{"compound": "CaFeO₂", "space_group": "No. 123", "method": "GGA-PBE", "volume [Å³/atom]": 11.9, "experiment": "volume = 12.69 Å³/atom (diffraction)"}
{"compound": "V₇As", "space_group": "No. 229", "method": "GGA-PBEsol", "volume [Å³/atom]": 12.9}
{"compound": "BaMg₅Pb₃", "space_group": "No. 63", "method": "r2SCAN meta-GGA", "volume [Å³/atom]": 28.6}
{"compound": "Na₇Bi₃O₁₀", "space_group": "No. 5", "method": "r2SCAN meta-GGA", "volume [Å³/atom]": 13.4}
{"compound": "MnTiBr5", "space_group": "C2221", "method": "r2SCAN+U+rVV10", "volume [Å³/atom]": 27.3}
{"compound": "Eu₃SbBr₃", "space_group": "No. 221", "method": "r2SCAN meta-GGA", "volume [Å³/atom]": 36.0}
{"compound": "TiCuAs", "space_group": "No. 62", "method": "r2SCAN meta-GGA", "volume [Å³/atom]": 14.4}
{"compound": "Fe₃Co₂Ga", "space_group": "No. 99", "method": "r2SCAN meta-GGA", "volume [Å³/atom]": 11.6}